Task: estimate the HSE06 on r2SCAN geometries result for a Ga atom (with a share of the trapped electrons; neighbours O at 1.88, 1.91 and 2.15 Å; nearest metal Zn at 2.43 Å; 2.56 Å from the defect) at interstitial H (charge -1; as a hydroxyl; nearest metals In at 2.5 Å, Ga at 2.6 Å, Ga at 2.7 Å, In at 2.8 Å and Ga at 2.9 Å) in a-InGaZnO4 (remark: such values missed their lab check; a learned potential made the glass; metals trap two of the electrons, and in HSE06 such forms are almost never as stable as charge +1; the sign means little, as η is near 1).
Answer: quadrupole coupling C_Q of ⁷¹Ga -36.6 MHz and field-gradient asymmetry η 0.99

Q: What does ωB97M-V//ωB97X-D3(BJ) give for the gas-phase dissociation Ir(allyl)2 → Ir(allyl) + allyl (remark: not checked against measurements)?
A: The bond dissociation energy at 0 K is 3.68 eV.

Q: What does PBEsol on HSE06 geometries give for substitutional rhodium in Si-I (charge 0, spin 1/2, about C3v symmetry, nucleus: Rh with 4 Si at 2.30 to 2.34 Å, part of the defect, 2.34 Å from the atom with the most spin) (remark: sensitive to the k-mesh)?
A: The net spin on the atom (in its Voronoi cell) is 0.164 electrons.

Q: What does ωB97M-V//r2SCAN+rVV10 give for the reaction [C7H18NO2Si]* + Ru(tmm)(CO)3 → [C7H18NO2Si]Ru(tmm)(CO)2* + CO (Ru(tmm)(CO)3 = tricarbonyl(trimethylenemethane)ruthenium) at a full inhibitor layer of (3-aminopropyl)triethoxysilane (bound by APTES + H* → SiC7H18NO2* + C2H6O; 1.4 per nm²), less one molecule per cell, on OH-terminated amorphous SiO2 (4.1 OH nm⁻²) (1.45 nm² of surface per supercell) (remark: not checked against measurements; one patch of a glass that a learned potential made; the slab has a lower form)?
A: The reaction energy (from the separated reactants to the adsorbed products) is 0.12 eV and the reaction energy (from the separated reactants to the separated products) is 0.39 eV.

Q: What does HSE06-D3(BJ)//r2SCAN+rVV10 give for the reaction N-H* + Ru(tmm)(CO)3 → N-Ru(CO)3(tmm·H)* (Ru(tmm)(CO)3 = tricarbonyl(trimethylenemethane)ruthenium) on amorphous Si3N4 with surface densities of 4.3 NH2 and 4.3 NH per nm² (1.16 nm² of surface per supercell) (remark: r2SCAN+rVV10 missed its lab check on barriers; its edge-sharing tetrahedra may be unusually reactive; one patch of a glass that a learned potential made; the adsorbed and transition states count from slightly different forms of the surface; the reference surface relaxed to a lower form; the saddle may be that of another motion; the slab has a lower form)?
A: The activation barrier (from the adsorbed state) is 1.11 eV.

Q: What does HSE06 give for fluorine in an interstitial position in m-HfO2 (total spin moment of 2 μB in the +1 charge state and 1 μB in the 0 charge state, with a metastable structure in the 0 charge state) (remark: the same atoms are lower as another defect)?
A: The mass-weighted displacement ΔQ between the charge states (+1/0) is 3.58 amu^½ Å and the largest displacement of an atom between the charge states (+1/0) is 0.39 Å.

Q: What does GGA-PBEsol give for Heusler Cu2TiIn [Fm-3m]?
A: The lattice constant a is 6.163 Å.
When it is measured, a = 6.228 Å (X-ray diffraction).

Q: What does optB88-vdW//rev-vdW-DF2 give for CHCHCO* dissociation to CCHCO* + H* at the (111) surface of nickel (remark: the same calculation in rev-vdW-DF2 missed its lab check)?
A: The activation barrier from the adsorbed reactant is 0.73 eV.

Q: What does r²SCAN give for an O atom (bonded to 3 In and 1 Zn; 3.40 Å from the defect) at an O vacancy (charge +2; the missing O was bonded to 2 In and 1 Zn; nearest metals Zn at 2.0 Å, In at 2.3 Å, In at 2.6 Å, Ga at 3.2 Å and Zn at 3.3 Å) in amorphous In-Ga-Zn-O (In:Ga:Zn = 3:1:2) (remark: not checked against measurements; a learned potential made the glass; without the cell's charged background, about 0.2 eV higher per unit of positive charge; with the core hole its sign may differ)?
A: The initial-state O 1s binding-energy shift (relative to its element's mean in the defect-free film) is 0.33 eV and the initial-state O 1s binding-energy shift (relative to the same atom without the defect) is 0.08 eV.

Task: estimate the rev-vdW-DF2//r2SCAN+rVV10 result for the reaction [C4H9S]* + Hf(OtBu)4 → OtBu* + [C4H9S]Hf(OtBu)3* (Hf(OtBu)4 = tetrakis(tert-butoxo)hafnium) at a full inhibitor layer of butanethiol (bound by BuSH → C4H9S* + ½ H2; 6.1 per nm²) on clean (111) facet of Cu (1.48 nm² of surface per supercell) (remark: not checked against measurements; a product has no bond to the surface, and might desorb; a surface atom is drawn up, over an unknown barrier).
Answer: reaction energy (from the separated reactants to the adsorbed products) 2.03 eV and reaction energy (from the separated reactants to the separated products) 4.17 eV

Q: What does RPBE on r2SCAN geometries give for interstitial manganese (Mn_i) diffusion in N1 Ta2 [P-31m] (remark: not checked against measurements)?
A: The migration barrier (within the (001) plane) is 0.97 eV, the migration barrier (in all three dimensions) is 1.25 eV, the solution energy at the highest saddle (against bulk Mn) is 6.14 eV, the energy of the true interstitial above the lowest form, where it takes a host atom's site is 0.00 eV and the migration barrier as a true interstitial, never resting on a host atom's site is 0.97 eV.

Task: estimate the scalar-relativistic r2SCAN result for an isolated neutral Ca–Cs atom pair (lowest state found, E(AB) − E(A) − E(B)) (remark: not checked against measurements).
Answer: interaction energy (1.2 Å apart) 94.56 eV, interaction energy (1.3 Å apart) 67.89 eV, interaction energy (1.4 Å apart) 49.36 eV, interaction energy (1.5 Å apart) 35.84 eV, interaction energy (1.6 Å apart) 26.23 eV and interaction energy (1.8 Å apart) 14.35 eV

Q: What does r²SCAN give for wurtzite GaN alloyed with In at 8.33% of the cation sites ((0001) film, +2% biaxial strain, one Ga44In4N48 SQS, single-domain) (remark: the same calculation in r2SCAN+rVV10 missed its lab check)?
A: The piezoelectric constant d33,f of a clamped film (along its normal) is 3.03 pm/V.

Q: What does r²SCAN give for Mo1 Pt2 [Immm] (remark: not checked against measurements; the lattice has imaginary phonons at 295 K in one or more functionals)?
A: The product ρλ of resistivity and mean free path (constant mean free path, along a) is 5.05 ×10⁻¹⁶ Ω m², the product ρλ of resistivity and mean free path (constant mean free path, along b) is 10.7 ×10⁻¹⁶ Ω m², the product ρλ of resistivity and mean free path (constant mean free path, along c) is 15.1 ×10⁻¹⁶ Ω m² and the product ρλ of resistivity and mean free path (constant mean free path, averaged over directions) is 8.40 ×10⁻¹⁶ Ω m².

Q: What does r2SCAN+rVV10 give for tetragonal (P4mm) BaTiO3(001) sandwiched between RuO2-terminated SrRuO3(001) electrodes under short-circuit conditions (13 cation planes thick, ending in BaO, cubic perovskite SrRuO3 strained to fit the film, abrupt single-domain model, at the interface that the polarization points away from) (remark: not checked against measurements)?
A: The areal density of contacts from the film's Ba to the electrode's Ru is 25.4 per nm², the shortest length of contacts from the film's Ba to the electrode's Ru is 3.44 Å, the mean length of contacts from the film's Ba to the electrode's Ru is 3.44 Å, the areal density of contacts from the film's Ba to the electrode's Sr is 6.4 per nm², the shortest length of contacts from the film's Ba to the electrode's Sr is 3.96 Å and the mean length of contacts from the film's Ba to the electrode's Sr is 3.96 Å.

Q: What does transition-state theory on optB88-vdW//r2SCAN+rVV10 give for the reaction Ru(dmbd)(CO)3 → Ru(dmbd)(CO)3* (between the inhibitors; Ru(dmbd)(CO)3 = tricarbonyl(2,3-dimethylbutadiene)ruthenium) at a full inhibitor layer of aniline (bound by aniline → C6H6N* + ½ H2; 1.9 per nm²) on clean (0001) facet of Ru (10 Pa gas pressure, 1.57 nm² cell) (remark: not checked against measurements; from a constrained structure, not a true saddle; other bonds change too; the top may be a constrained point on the way into the layer; with estimated vibrations)?
A: The log10 of the net rate per site in s⁻¹, ignoring competing reactions (150 °C) is 2.3, the log10 of the net rate per site in s⁻¹, ignoring competing reactions (250 °C) is 1.4 and the log10 of the net rate per site in s⁻¹, ignoring competing reactions (350 °C) is 0.8.